Calculations on monoclinic Li2WO3(TeO3) (P21/c, no. 14) with r2SCAN+D4 yield a ΔE_f of -2.04 eV per atom.

With AM05, we obtain for AuCd-type MoPt a ΔE_f of -0.35 eV per atom.

Measurements on YPt (Pnma) find a formation enthalpy of -208 kJ/mol (powder, direct synthesis calorimetry at 1473 K). With RPA, we obtain for FeB-type YPt (on the r2SCAN structure) a ΔE_f of -1.32 eV per atom.

Calculations on awaruite (FeNi3) with BEEF-vdW yield a B_0 of 180 GPa.

In the lab, ZnAs2 (P21/c) shows a band gap of 0.92 eV. Calculations on ZnAs2 (P21/c) with BEEF-vdW yield a calculated minimum direct band gap of 0.27 eV.

Calculations on hexagonal SmPd2Al3 (P6/mmm, no. 191) with revTPSS yield a ΔE_f of -0.84 eV per atom.

In the lab, HgSO4 (Pmn21) shows a formation enthalpy of -707.5 kJ/mol, or -1.222 eV/atom (298 K). Calculations on orthorhombic HgSO4 (Pmn21, no. 31) with B3LYP yield a ΔE_f of -0.98 eV per atom.

In the lab, BiCu3O2(SeO3)2Cl (Pmmn) shows a volume of 14.73 Å³/atom (diffraction). Calculations on BiCu3O2(SeO3)2Cl (Pmmn) with DFT-HSE06 yield a V/N of 15.1 Å3/atom.

In experiments on AlN (P63mc), the C33 is 395 GPa (wurtzite), the C44 is 125 GPa (wurtzite, 298 K) and the C66 is 130 GPa. With DFT-r2SCAN, we obtain for AlN an elastic modulus C33 of 384 GPa, an elastic modulus C44 of 123 GPa and an elastic modulus C66 of 135 GPa.

Calculations on cubic BAs with RPBE yield an electronic contribution to the dielectric constant of 9.92.

With DFT-HSE06, we obtain for cubic ZrIr (Pm-3m, no. 221) a net magnetic moment μ of 0.21 μB per atom.

Measurements on HgIn2Te4 (I-42m) find a bulk modulus of 29.9 GPa (defect stannite, single crystal, ultrasonic pulse superposition). Calculations on HgIn2Te4 (I-42m) with rVV10 yield a B_0 of 28 GPa.

Experimentally, Mg2Si (Fm-3m) has a Debye temperature of 450 K (300 K). With r2SCAN+D4, we obtain for Mg2Si (Fm-3m) a longitudinal acoustic velocity (v_L) of 7.99 km/s, a v_T of 5.08 km/s and a Debye temperature T_D of 603 K.

Calculations on LaAgSb2 (P4/nmm) with PBEsol, at 300 K with vibrations, on the crystal relaxed again in that yield a V/N of 25.9 Å3/atom.

As measured, Sr2Co2O5 (Ima2) has an ordered moment of 3.12 μB (for Co, give or take 0.13, the larger of two, on the octahedral site, at 10 K, by neutron diffraction, on a powder). With vdW-DF-cx, we obtain for brownmillerite Sr2Co2O5 (Ima2, no. 46) a spin magnetic moment of Co of 2.44 Bohr magnetons and a spin magnetic moment of O of 0.36 Bohr magnetons.

With DFT-PBE, we obtain for olivine-type LiNiPO4 (remark: without LO-TO splitting) a highest optical phonon frequency at Γ of 1070 cm-1.

Experiment gives Y2Ti2O7 (Fd-3m) a volume of 11.70 Å³/atom (293 K, diffraction). Calculations on pyrochlore Y2Ti2O7 (Fd-3m, no. 227) with vdW-DF-cx yield a V/N of 11.6 Å3/atom.

As measured, MgS (F-43m) has a = 5.62 Å (zincblende). With DFT-r2SCAN, we obtain for MgS (F-43m) a unit cell dimension a of 5.663 Å.

Experimentally, Zn3P2S8 (P-4n2) has a volume of 21.31 Å³/atom (diffraction). Calculations on tetragonal Zn3P2S8 (P-4n2, no. 118) with r2SCAN+D3 yield a V/N of 20.9 Å3/atom.

As measured, HfRh (Pm-3m) has a = 3.227 Å (experimental value quoted from Pearson's Handbook). Calculations on CsCl-type HfRh with optB88-vdW yield a unit cell dimension a of 3.261 Å.

Calculations on tetragonal BiOI (P4/nmm) with revPBE+D3 yield a ΔE_f of -1.00 eV per atom.

In experiments on TeCl4 (C2/c), the formation enthalpy is -326.4 kJ/mol (298 K). With B3LYP, we obtain for monoclinic TeCl4 (C2/c, no. 15) (remark: it relaxed far from the starting structure) a ΔE_f of -0.61 eV per atom.

With PET-OMATPES (a learned potential that was trained on r2SCAN), at its own relaxed structure and not DFT's, we obtain for ScMn2 Laves phase a ΔE_f of -0.18 eV per atom.

Experimentally, Tl3AsS4 (Pnma) has a band gap of 1.8 eV. Calculations on orthorhombic Tl3AsS4 (Pnma, no. 62) (on the r2SCAN+rVV10 structure) with an optimally tuned hybrid with spin-orbit coupling yield a calculated minimum direct band gap of 2.36 eV.

Calculations on Tl2CdSnSe4 (I-42m) with vdW-DF3-opt2 yield a ΔE_f of -0.44 eV per atom.

As measured, YbP (Fm-3m) has a bulk modulus of 104 GPa (295 K, synchrotron powder X-ray diffraction under pressure). Calculations on YbP (Fm-3m) with rev-vdW-DF2 yield a B_0 of 70 GPa.

In experiments on MgCO3 (R-3c), a = 4.633, c = 15.016 Å (magnesite). With r2SCAN+D4, we obtain for magnesite (MgCO3) a unit cell dimension a of 4.629 Å and a unit cell dimension c of 14.881 Å.

Measurements on NdPO4 (P21/c) find a volume of 12.14 Å³/atom (diffraction). With PBE+D3, we obtain for NdPO4 (P21/c) a V/N of 12.3 Å3/atom.

Measurements on La5Si3 (I4/mcm) find a volume of 28.05 Å³/atom (diffraction). With r2SCANh, we obtain for tetragonal La5Si3 (I4/mcm, no. 140) a V/N of 28.2 Å3/atom.

As measured, Mo5Si3 (I4/mcm) has a volume of 14.17 Å³/atom (diffraction). Calculations on D8m Mo5Si3 with DFT-PBE yield a V/N of 14.4 Å3/atom.

Experiment gives HoRh (Pm-3m) a volume of 19.44 Å³/atom (diffraction). With LAK, we obtain for B2 HoRh a V/N of 20.4 Å3/atom.

With revPBE, we obtain for monoclinic Ni3Sn4 (C2/m, no. 12) an elastic modulus C33 of 151 GPa, an elastic modulus C44 of 57.1 GPa and an elastic modulus C66 of 42.6 GPa.